Simulation summary

AlY3O6 (space group Cmc21, no. 36) by DFT (r2SCAN) → density 4.959 g/cc, mean nearest-neighbor separation 1.986 Å, lattice constant a 8.820 Å, b-axis lattice constant 11.05 Å, c-axis lattice parameter 5.355 Å, mean interatomic distance between yttrium and its 7 nearest neighbouring atoms 2.354 Å
Si3C2Ge (space group C2221) by GLLB-SC → harmonic mean of the directional hole effective masses 0.424 mₑ
vacancy-ordered double perovskite cesium hexaiodoplatinate, (111) surface plane, d_slab = 13.0 Å by DFT (PBEsol) → E_surf 0.1 J/m2
rock-salt scandium mononitride (space group Fm-3m, no. 225) by MACE-MPA-0 (machine-learned potential) → average volume per atom 12 Å³/atom [experiment: volume = 10.94 Å³/atom (diffraction)]
Zr2CO (space group P4/mmm, no. 123), (110) surface plane, d_slab = 6.9 Å by DFT (r2SCAN) → density of states within about 0.2 eV of the Fermi energy 0.364 states/eV per atom
Rh3Bi2S2 (space group C2/m) by DFT (PBEsol) → lattice constant a 11.28 Å, b-axis lattice constant 8.307 Å, c-axis lattice parameter 7.908 Å, lattice angle β of the conventional cell 133.3 degrees [experiment: a = 11.291, b = 8.378, c = 7.942 Å (parkerite-type monoclinic, room-temperature phase, 293 K, single crystal XRD, on the paper's own axes)]
Mo2W2Se7Te (space group Cm, no. 8) by r2SCAN+D3(BJ) → lattice constant a 27.09 Å, b-axis lattice constant 3.330 Å, c-axis lattice parameter 5.759 Å
cesium strontium chloride (space group Cmcm, no. 63) by DFT (PBEsol) → ΔEf -2.4 eV atom⁻¹
B20 MnSi (space group P213) by DFT (PBEsol) → magnetic moment 0.4 μ_B/atom [experiment: saturation moment per atom = 0.2 μB (B20, spontaneous moment per Mn; helimagnetic in zero field)]
WNbS3Se (space group P1, no. 1) by r2SCAN+D3(BJ) → density of states within about 0.4 eV of the Fermi energy 0.422 states/eV per atom
C15 Cr2Nb (space group Fd-3m, no. 227), point defect Ti_Cr, site fraction 1/16 by DFT (r2SCAN) → density of states within about 0.4 eV of the Fermi energy 0.821 states/eV per atom
MoSnS4 (space group Pmmn, no. 59), freestanding sheet, number of layers: 1 by PBE+D3(BJ) → work function φ 5.9 eV
TaSiC2 (space group P3m1), As substituting for C (site 5 of 6), 1 in 18 by DFT (PBEsol) → lattice constant a 3.218 Å, c-axis lattice parameter 16.71 Å, average distance from the dopant site to its 4 nearest neighbors 2.452 Å, relative variation of the volume per atom 2.703 %
Ge2SiN4 (space group R3m, no. 160), point defect Ga_Ge (4-fold site), site fraction 1/8 by PBEsol+D3 (remark: doubtful) → cell spin magnetic moment 0.194 μ_B, largest atomic spin magnetic moment 0.025 μ_B
rock-salt AgCl (space group Fm-3m), (001) surface, 8.2 Å film by HSE06@PBE → calculated smallest direct gap 4.088 eV [experiment: bulk AgCl (Fm-3m): smallest direct gap = 5.15 eV (single crystal, direct transition at zone centre)]
In2Al2P3As (space group Amm2) by DFT (PBE) → lattice constant a 4.090 Å, b-axis lattice constant 8.152 Å, c-axis lattice parameter 11.58 Å
MnCs2HF5 (space group I4mm, no. 107) by hybrid DFT (HSE06) (remark: doubtful: it includes the strain energy of another functional's geometry) → mixing enthalpy with respect to Fm-3m Cs2MnF6 and Fm-3m Cs2MnH6 -36.39 meV atom⁻¹
TiHfS4 (space group P-3m1, no. 164), neutral point defect Ti_Hf, 24-atom host supercell, chemical potentials taken from the elemental phases by SevenNet-0+D3(BJ) (machine-learned potential) → formation enthalpy 0.8 eV
YAl2InN4 (space group Cmmm) by PET-OMat-S (machine-learned potential) → ΔEf -0.7 eV atom⁻¹
GaInS2 (space group Pmn21, no. 31), (100) surface plane, d_slab = 3.8 Å by DFT (PBE) → electron affinity 4.3 eV
digallium tritelluride (space group R-3m, no. 166), (11-20) surface plane, d_slab = 8.1 Å by DFT (PBEsol) → ionization potential 5.3 eV
AlBN2 (space group R3m), (11-20) surface, 5.7 Å film by DFT (PBE) → electron affinity 2.8 eV
NbW2VS8 (space group Pmm2, no. 25), neutral point defect Va_S (site 3 of 4), 24-site supercell by PBE+D3(BJ) → average displacement of first-nearest-neighbor atoms away from the defect site -0.034 Å, largest displacement of a host atom 0.050 Å
Cd3ZnO4 (space group P-43m, no. 215) by vdW-DF → ΘD (elastic) 254.6 K
Zr3CN2 (space group Immm, no. 71), (010) surface plane, d_slab = 4.6 Å by DFT (PBE) → work function φ 2.4 eV
Pb4SSe3 (space group P4/mmm, no. 123), (110) surface plane, d_slab = 15.1 Å by DFT (PBEsol) → mean nearest-neighbor separation 2.894 Å, separation of the film's two opposite outermost atomic planes 12.03 Å, smallest interatomic separation 2.764 Å
γ′-Co3Ta, (111) surface plane, d_slab = 6.2 Å by DFT (PBE) → work function φ 4.7 eV
Au2GaInS6 (space group P1, no. 1) by DFT (PBE) (remark: doubtful: it includes the strain energy of another functional's geometry) → ΔEf -0.2 eV atom⁻¹
TiV4Si3 (space group I4/mcm), (101) surface, 6.3 Å film by DFT (r2SCAN) → calculated band-gap energy 0.0 eV
palladium (space group Fm-3m, no. 225), (110) surface plane, d_slab = 4.1 Å by optB88-vdW → work function φ 5.0 eV [experiment: work function = 5.2 eV (single crystal, (110) face, photoemission)]
LaRu2As2 (space group I4/mmm), (100) surface, 6.3 Å film by DFT (PBE) → work function φ 4.0 eV
Li6SbAs (space group R-3m) by HSE06@PBE → calculated band-gap energy 1.4 eV